With PBEsol, we obtain for LiF$_5$ in I4$_1$/amd, tetragonal (remark: doubtful) a hole effective mass (harmonic mean over directions) of 0.894 m₀.

In the lab, unstrained Bi2O2Se (I4/mmm) shows a hole mass of 0.3 m_e (single crystal, transverse, ARPES). With r2SCAN, we obtain for Bi2O2Se in I4/mmm (-1.5% uniaxial strain along [100]) a hole effective mass (harmonic mean over directions) of 0.502 m₀, an E$_{strain}$ of 1.665 meV/atom and a stress along the uniaxial loading direction (positive for tension) of -1.928 GPa.

Calculations on LaFCl2 in R3m (at 4 GPa) with rev-vdW-DF2 yield a hole effective mass (harmonic mean over directions) of 0.891 m₀.

With r²SCAN+rVV10, we obtain for Sc2GeO5 in C2/c (remark: doubtful) a hole effective mass (harmonic mean over directions) of 2.781 m₀.

Calculations on ZrGa$_2$F$_8$ in C2/m, monoclinic (in the unit cell of TiGa$_2$F$_8$) with r2SCAN yield a hole effective mass (harmonic mean over directions) of 2.070 m₀.

With rVV10, we obtain for CS$_2$ in P4$_2$/mnm, tetragonal (remark: doubtful) a hole effective mass (harmonic mean over directions) of 1.016 m₀.

With mTASK, we obtain for W$_3$MoO$_{12}$ in I4mm, tetragonal (at a pressure of 12 GPa) (remark: doubtful) a hole effective mass (harmonic mean over directions) of 1.486 m₀.

With rev-vdW-DF2, we obtain for WSSe in P-6m2, hexagonal (+0.5% equibiaxial strain in (0001)) a hole effective mass (harmonic mean over directions) of 0.747 m₀, an E$_{strain}$ of 0.717 meV/atom and an average in-plane stress (σ$_{xx}$ + σ$_{yy}$)/2 (tensile > 0) of 1.272 GPa.

With GLLB-SC, we obtain for Ba$_5$N$_2$SeS in Cm, monoclinic (remark: doubtful) a hole effective mass (harmonic mean over directions) of 2.130 m₀.

With PBEsol, we obtain for YAlO$_3$ perovskite a hole effective mass (harmonic mean over directions) of 1.123 m₀.

With rev-vdW-DF2, we obtain for ZnAl$_2$HfN$_4$ in Pm, monoclinic (remark: doubtful) a hole effective mass (harmonic mean over directions) of 4.543 m₀.

Calculations on HgZn$_6$Te$_7$ in R3m, rhombohedral with PBEsol yield a hole effective mass (harmonic mean over directions) of 0.197 m₀.

With r²SCAN+D3(BJ), we obtain for SeO$_2$ in Aea2, orthorhombic (remark: doubtful) a hole effective mass (harmonic mean over directions) of 1.619 m₀.

Calculations on C$_2$H$_8$N$_4$O$_3$ in P2$_1$/c, monoclinic (at a pressure of 1.5 GPa) with HSE06+D3(BJ) (remark: doubtful) yield a hole effective mass (harmonic mean over directions) of 4.474 m₀.

Calculations on W2Mo2SeTe7 in P3m1 (+1% uniaxial strain along [1-100]) with TASK (remark: doubtful) yield a hole effective mass (harmonic mean over directions) of 1.293 m₀.

Calculations on Ca$_4$MgCdP$_2$As$_2$ in Cm, monoclinic with r2SCAN yield a hole effective mass (harmonic mean over directions) of 0.620 m₀.